Simulation summary

Compound	Symmetry	Method	Volume [Å³/atom]	lab value
tetragonal PdNiHf	P4/nmm	r2SCAN	15	-
Ba6Si2O9S	Fm-3m	r2SCAN	20	-
Li2Ca2Sn2Te5	P-3m1	r2SCAN	30	-
trigonal V15IrTiMg31O72	P3	r2SCAN	10	-
orthorhombic Nb2CaO4	Pbcn	r2SCAN	13	Nb2CaO4 (Pbcm): volume 12.55 Å³/atom (diffraction)
monoclinic LaP5O14	P21/c	r2SCAN	13	-
YSeS	P21/c	r2SCAN	22	-
trigonal KCdZn2B2O6F	P-31c	r2SCAN	13	volume 12.81 Å³/atom (295 K, diffraction)
orthorhombic NiBa2O3	Immm	r2SCAN	16	-
spinel In5CuS8	-	r2SCAN	22	-
monoclinic RhRuLaH2	C2/c	r2SCAN	13	-
tetragonal Ru2Co2Y2CaSrSi4	P4mm	r2SCAN	20	-